[HSE06] V2RhPt (P4/mmm, No. 123): V/N = 13.5 Å^3/atom
[r2SCAN] Ca3Ta2O8 (R-3m, No. 166): V/N = 14.5 Å^3/atom
[rVV10] Pt2ZrS3Se3 (P3m1, No. 156), under an applied pressure of 2 GPa: V/N = 20.9 Å^3/atom
[PBEsol] HfTiRuPtSb2 (Cc): V/N = 19.8 Å^3/atom
[r2SCAN] NbNi3 (Pm-3n, No. 223): V/N = 12.3 Å^3/atom [experimental value: NbNi3 (Pmmn): volume = 12.32 Å³/atom (diffraction)]
[PBEsol] CaPdZnGa2 (I-4m2): V/N = 18.4 Å^3/atom
[LDA] Ca2AgIn (P4/mmm, No. 123): V/N = 24.5 Å^3/atom
[r2SCAN] Sr2PdPtO6 (P312, No. 149): V/N = 15.3 Å^3/atom
[PBEsol] Ru2Co2Ni (P2/m, No. 10), ε_biax = -2% in the (001) plane: V/N = 11.5 Å^3/atom
[rev-vdW-DF2] B1 ZrN: V/N = 12.0 Å^3/atom [experimental value: volume = 11.99 Å³/atom (diffraction)]
[r2SCAN] Bi2O2Te (Fmmm): V/N = 20.4 Å^3/atom
[r2SCAN+D4] AuBeAs (P6_3mc, No. 186): V/N = 17.0 Å^3/atom
[r2SCAN] Yb2BiTe (R-3m) (remark: doubtful: it relaxed to a cell whose proportions differ from the given one's by over 8%): V/N = 31.8 Å^3/atom
[PBEsol] chalcopyrite CuBSe2 (I-42d, No. 122), uniaxial strain ε = -1.5% along [110]: V/N = 16.4 Å^3/atom
[r2SCAN] ordered RuAl0.75In2.25 (P1, No. 1): V/N = 21.0 Å^3/atom
[BEEF-vdW] HfNbTa2Ge2 (Cmcm, No. 63), under an applied pressure of 5 GPa: V/N = 17.5 Å^3/atom